DFT results

## Ge2 Sb1 Sc1 Te5 [No. 156]
rVV10 results
remark: without LO-TO splitting
highest phonon wavenumber at q = 0 (without LO–TO splitting): 219 cm⁻¹

## hexagonal close-packed Nb
MACE-MPA-0 (machine-learned potential) results
structural energy difference ΔE relative to the bcc phase: 286.7 meV per atom

## Hf1 N4 Si2 [No. 9], -1.2% uniaxial strain along [100]
DFT-PBE results
m$_{e}$*: 0.49 m₀

## FeB-type TiB
DFT-r2SCAN results
enthalpy of formation: -0.9 eV per atom
experiment: formation enthalpy -38.3 kcal/mol (298 K, high-temperature equilibrium)

## O6 Ru1 Sr2 Ta1 [No. 123], +2.25% uniaxial strain along [110], other dimensions held
DFT (LDA) results
mean density of states in a window of roughly ±0.2 eV centred on E$_{F}$: 0.353 states/eV per atom
spin polarization P close to the Fermi level: -16.43 %
largest on-site spin moment: 0.639 Bohr magnetons

## C4 Ta1 V3 [No. 221]
DFT-PBE results
bulk elastic modulus: 307 GPa

## InNaO [P4/mmm]
WC results
mean density of states in a window of roughly ±0.2 eV centred on E$_{F}$: 0.218 states/eV per atom

## Al1 I1 Li1 P1 [No. 186], -2% biaxial strain in the (0001) plane
PET-MAD-S 1.6 (machine-learned potential) results
energy difference ΔE with respect to the unstrained lattice: 3.838 meV per atom
direction-averaged in-plane stress σ$_{ip}$ (positive for tension): -1.224 GPa

## Al3 O6 Y1 [No. 146], -1.2% uniaxial strain along [0001]
DFT-PBE results
calculated E$_{g}$: 5.2 eV

## CrMoN2 [P63/mmc], +3.6% biaxial strain in the (0001) plane
CHGNet 0.3.0 (machine-learned potential) results
energy difference ΔE with respect to the unstrained lattice: 25.92 meV per atom
direction-averaged in-plane stress σ$_{ip}$ (positive for tension): 10.22 GPa

## Mn2HgTe3 [I-4m2], spins ferromagnetic
DFT-PBE results
total magnetic moment per atom: 1.6 μB per atom

## As1 C1 Cs1 Y2 [No. 99]
DFT-r2SCAN results
remark: doubtful: it includes the strain energy of another functional's geometry
enthalpy of formation: -0.5 eV per atom

## Ge1 Nb1 Si1 Ta1 [No. 25]
DFT-PBEsol results
enthalpy of formation: -0.3 eV per atom

## B5 N8 Sb3 [No. 25]
rev-vdW-DF2 results
enthalpy of formation: 0.0 eV per atom

## Hf1 O8 Si1 Sn2 [No. 65], +3% biaxial strain in the (001) plane
DFT-PBEsol results
remark: without LO-TO splitting
highest phonon wavenumber at q = 0 (without LO–TO splitting): 746 cm⁻¹

## farringtonite Mg$_{3}$P$_{2}$O$_{8}$ [No. 14]
DFT-PBE results
average volume per atom: 13 Å³ per atom
experiment: volume 12.24 Å³/atom (296 K, diffraction)